DFT results

Ta2NbCr3N6 (P31m)
functional: PET-OMat-S (machine-learned potential)
heat of formation: -0.65 eV atom⁻¹

NbAl (P-6m2)
functional: PET-OMat-S (machine-learned potential)
heat of formation: -0.19 eV atom⁻¹

beta-trisilicon tetranitride
functional: PBEsol
mean atomic volume: 10.6 Å^3/atom
expt.: volume 10.39 Å³/atom (150 K, diffraction)

CsSbP2O8 (P-3), neutral P vacancy (V_P), 36-atom supercell
functional: PBE0@PBE
computed widest band gap in the vicinity of the Fermi level: 3.696 eV
computed occupied-unoccupied gap: 3.696 eV
total magnetic moment per cell: 1 μB
maximum site-projected spin moment: 0.355 μB

InGaSb2 (P3m1), (11-20)-oriented surface, slab thickness = 6.8 Å
functional: PBE
CBM depth below vacuum: 4.33 eV

rock-salt zirconium(III) nitride (Fm-3m), S at the N position (S_N), 1 out of 16
functional: LDA
remark: doubtful: it includes the strain energy of another functional's geometry
substitutional energy: 2.62 eV

9R-ZnS (R3m), (11-20) surface, 3.8 Å film
functional: PBEsol
ionization energy: 6.21 eV
expt.: ZnS (phase not stated): ionisation energy 7.5 eV (photothreshold)

PbSnPCl (R3m), Se at the P position (Se_P), 1 out of 7
functional: PBEsol
density of states within about 0.4 eV of the Fermi energy: 0.147 states/eV per atom

GeBi2Te4 (R-3m), Al at the Ge position (Al_Ge), 1 out of 4
functional: MACE-MPA-0 (machine-learned potential)
remark: doubtful: it includes the strain energy of another functional's geometry
substitutional energy: -0.29 eV

CoMn (R-3m), (10-10)-oriented surface, slab thickness = 4.2 Å
functional: PBEsol
remark: doubtful
mean nearest-neighbour (NN) spacing: 2.201 Å
slab thickness between the outermost nuclei: 2.788 Å
closest atom–atom distance: 2.128 Å

fcc elemental lithium
functional: PBEsol
bulk modulus B: 14 GPa
expt.: Li (Im-3m): bulk modulus 13.3 GPa (single crystal, from single-crystal elastic constants)

MgI2O6 (P3), atomically thin sheet, 1 ML
functional: HSEsol
computed minimum direct band gap: 4.273 eV